First-principles data

* Sc3Bi in P63/mmc: r²SCAN largest local moment 0.47 μB, μ0M 0.00 T, absolute spin polarisation at the Fermi level 0.0 %, min(E_non-FM) − EFM -5 meV per magnetic atom
* IrVF6 in R-3: r2SCAN+U (remark: the magnetic order is undecided) largest local moment 1.55 μB, μ0M 0.00 T, min(E_non-FM) − EFM -0.5 meV per magnetic atom
* double perovskite Ba2YbNbO6: r²SCAN (remark: the magnetic order is undecided) largest local moment 0.94 μB, μ0M 0.08 T, min(E_non-FM) − EFM 0.0 meV per magnetic atom
* NiMnO3 in P-31c: r2SCAN+U largest local moment 2.72 μB, μ0M 0.00 T, min(E_non-FM) − EFM -52 meV per magnetic atom; vs expt.: NiMnO3 (R-3): ordered moment 2.2 μB (for Mn, neutron diffraction); NiMnO3 (ilmenite, R-3): saturation magnetisation 0.126 T (298 K)
* MnTcO3 in R3c: r2SCAN+U+rVV10 largest local moment 4.09 μB, μ0M 0.00 T, min(E_non-FM) − EFM -173 meV per magnetic atom
* Cs3Ag2O4 in Cmcm: r²SCAN largest local moment 0.36 μB, μ0M 0.00 T, min(E_non-FM) − EFM -12 meV per magnetic atom
* HgBeCrF4 in P4/n: r2SCAN+U largest local moment 2.94 μB, μ0M 0.00 T, min(E_non-FM) − EFM -85 meV per magnetic atom
* Li3ScIrO6 in C2: r²SCAN largest local moment 1.14 μB, μ0M 0.00 T, min(E_non-FM) − EFM -29 meV per magnetic atom
* LiNiO2 in P2/c: PBE+U largest local moment 1.63 μB, μ0M 0.33 T, absolute spin polarisation at the Fermi level 100 %, min(E_non-FM) − EFM 8 meV per magnetic atom
* Y2NiSi2 in C2/m: r²SCAN largest local moment 0.18 μB, μ0M 0.08 T, absolute spin polarisation at the Fermi level 35 %, min(E_non-FM) − EFM 3 meV per magnetic atom
* layered double perovskite BaLaCo2O6: r²SCAN largest local moment 2.07 μB, μ0M 0.50 T, absolute spin polarisation at the Fermi level 43 %, min(E_non-FM) − EFM 17 meV per magnetic atom; vs expt.: saturation moment per atom 0.4 μB (5 K, SQUID magnetometry)
* KFeF4 in Cmcm: HSE largest local moment 4.06 μB, μ0M 0.00 T, min(E_non-FM) − EFM -85 meV per magnetic atom
* LiFe(AsO4)(OH) in P-1: r2SCAN+U+rVV10 largest local moment 4.06 μB, μ0M 0.00 T, min(E_non-FM) − EFM -47 meV per magnetic atom
* EuNbVB6 in P6mm: r²SCAN largest local moment 6.55 μB, μ0M 0.00 T, absolute spin polarisation at the Fermi level 0.0 %, min(E_non-FM) − EFM -19 meV per magnetic atom
* Ba2Fe2O5 in C2: r2SCAN+rVV10 largest local moment 3.42 μB, μ0M 0.00 T, min(E_non-FM) − EFM -340 meV per magnetic atom; vs expt.: BaFeO2.5 (monoclinic vacancy-ordered perovskite, P21/c): ordered moment 3.8 μB (for Fe, 300 K, neutron powder diffraction)
* Sr2Co2O5 in Cc: r²SCAN largest local moment 2.69 μB, μ0M 0.00 T, min(E_non-FM) − EFM -94 meV per magnetic atom; vs expt.: SrCoO2.5 (Ima2): ordered moment 3.12 μB (for Co, give or take 0.13, the larger of two, on the octahedral site, at 10 K, by neutron diffraction, on a powder)
* Co8Ni3Cu3 in P4/mmm: r²SCAN (remark: the magnetic order is undecided) largest local moment 1.98 μB, μ0M 1.30 T, absolute spin polarisation at the Fermi level 62 %, min(E_non-FM) − EFM 1 meV per magnetic atom
* LaTi(BO3)2 in P-1: r²SCAN largest local moment 0.71 μB, μ0M 0.10 T, min(E_non-FM) − EFM 1 meV per magnetic atom
* Li2TiCl4 in Imma: r2SCAN+U+rVV10 largest local moment 1.55 μB, μ0M 0.00 T, min(E_non-FM) − EFM -33 meV per magnetic atom
* EuZn2Sb2 in P-3m1: r²SCAN largest local moment 6.89 μB, μ0M 0.62 T, absolute spin polarisation at the Fermi level 81 %, min(E_non-FM) − EFM 1 meV per magnetic atom; vs expt.: saturation moment per atom 1.318 μB (trigonal, single crystal, in a saturating field, 1.72 K, SQUID magnetisation)
* pyrite-type MnTe2 in Pa-3: r²SCAN largest local moment 4.40 μB, μ0M 0.00 T, absolute spin polarisation at the Fermi level 0.0 %, min(E_non-FM) − EFM -97 meV per magnetic atom; vs expt.: ordered moment 5 μB (cubic, for Mn, 4.2 K)
* 2H-BaCoO3 in P6_3/mmc: r2SCAN+U (remark: the magnetic order is undecided) largest local moment 0.97 μB, μ0M 0.18 T, min(E_non-FM) − EFM 0.0 meV per magnetic atom; vs expt.: ordered moment 0.53 μB (for Co, by neutron diffraction, on a powder)
* Sr2GdTaO6 in I4/m: HSE largest local moment 6.84 μB, μ0M 0.57 T, min(E_non-FM) − EFM 0.0 meV per magnetic atom
* Sr2FeRuO6 in I4/m: GGA-PBE largest local moment 3.58 μB, μ0M 0.00 T, min(E_non-FM) − EFM -102 meV per magnetic atom